Crystal & Space group & System & observed & Theory & Remark & Result \\
\hline
SnSi7C8 & P3m1 & +1.6% biaxial strain in the (0001) plane & - & GGA-PBE & - & strain energy per atom 8.771 meV per atom; mean biaxial stress (tension positive) 7.682 GPa \\
TiZrH2 & No. 47 & +2% uniaxial strain parallel to [010] & - & AM05 & - & mean density of states in a window of roughly ±0.2 eV centred on EF 0.581 states/eV per atom; Fermi velocity averaged over the Fermi surface 2.859 10⁵ m/s; strain energy per atom 1.994 meV per atom; uniaxial stress (tension positive) 2.599 GPa \\
W2Se3Te & No. 164 & +3.6% shear deformation between [1-100] and [11-20] & - & GGA-PBE & - & calculated electronic band gap 0.67 eV \\
SnSiGe2O8 & C2/c & - & - & GGA-PBE & - & heat of formation -1.78 eV per atom \\
Rb2Cs3Br2I3 & No. 139 & +2.4% axial strain along [001] at fixed cross-section & - & r2SCAN+rVV10 & - & calculated electronic band gap 4.15 eV \\
AlGa5P4As2 & No. 8 & - & - & GFN1-xTB (tight binding) & without LO-TO splitting & top zone-centre optical mode 377 cm^-1 \\
Ti2CaBaO6 & No. 38 & - & - & GGA-PBEsol & - & lattice parameter a 7.775 Å; lattice parameter b 5.549 Å; cell parameter along the c axis 5.596 Å; mass density 5.078 g/cm³; mean NN distance 2.024 Å \\
κ-AlFe3C & No. 221 & -0.75% (110) biaxial strain & - & GGA-PBEsol & doubtful & mean density of states in a window of roughly ±0.2 eV centred on EF 1.174 states/eV per atom; largest local spin magnetic moment μ_spin 0.597 μ_B; mean biaxial stress (tension positive) -1.858 GPa \\
Sn2Na6S7 & No. 15 & -0.75% (100) biaxial strain & Sn2Na6S7 (C2/c): a = 9.395, b = 10.719, c = 15.671 Å (structure determination, on the paper's own axes) & GGA-PBE & - & lattice parameter a 9.682 Å; lattice parameter b 10.76 Å; cell parameter along the c axis 15.27 Å; mass density 2.592 g/cm³; mean NN distance 2.588 Å; distance from tin to the closest atom in its first coordination shell 2.388 Å \\
NbV2TiO8 & No. 35 & - & - & GGA-PBE & - & lattice parameter a 6.573 Å; lattice parameter b 6.624 Å; cell parameter along the c axis 5.937 Å; mass density 4.763 g/cm³; mean NN distance 1.921 Å; distance from titanium to the closest atom in its first coordination shell 1.929 Å \\
Zn5CuO6 & No. 156 & - & - & SevenNet-l3i5 (machine-learned potential) & without LO-TO splitting & top zone-centre optical mode 511 cm^-1 \\
GaP & No. 119 & - & - & GGA-PBEsol & doubtful: it includes the strain energy of another functional's geometry & relative energy vs. the sphalerite-type polymorph 400.7 meV per atom \\
Sn2VS2Se4 & No. 12 & - & - & r²SCAN & - & magnetic moment per atom 0.14 μ_B/atom \\
CuGe2 & No. 69 & - & - & r²SCAN & doubtful: it includes the strain energy of another functional's geometry & heat of formation 0.28 eV per atom \\
Ga2CS & No. 156 & - & - & HSE & - & calculated electronic band gap 2.02 eV \\
Al3Pb2 & No. 71 & using the Ga2Al3 cell parameters & - & GGA-PBEsol & - & mean NN distance 2.552 Å; mean distance between the lead site and the 12 closest atoms 2.938 Å \\
Ni3Si & No. 221 & - & - & r²SCAN & - & Fermi velocity averaged over the Fermi surface 1.703 10⁵ m/s \\
rock-salt AgF & No. 225 & - & - & GGA-PBEsol & doubtful & mean density of states in a window of roughly ±0.2 eV centred on EF 0.218 states/eV per atom \\
InAgBr4 & No. 156 & - & - & LDA & - & calculated electronic band gap 0.00 eV \\
Si5C7 & No. 38 & - & - & LDA & doubtful & mean density of states in a window of roughly ±0.4 eV centred on EF 0.172 states/eV per atom \\
ZnPbSSe & No. 156 & under 6 GPa pressure & - & WC & - & harmonic mean of the directional hole effective masses 0.597 mₑ \\
InI & No. 221 & - & - & r²SCAN & - & calculated minimum direct energy gap 1.530 eV \\
Mn2Na2AsSb & No. 99 & - & - & GGA-PBE & not the ground state & heat of formation -0.19 eV per atom \\
Mn2SeTe & No. 187 & +1.2% (0001) biaxial strain & - & GGA-PBEsol & doubtful & mean density of states in a window of roughly ±0.2 eV centred on EF 0.090 states/eV per atom \\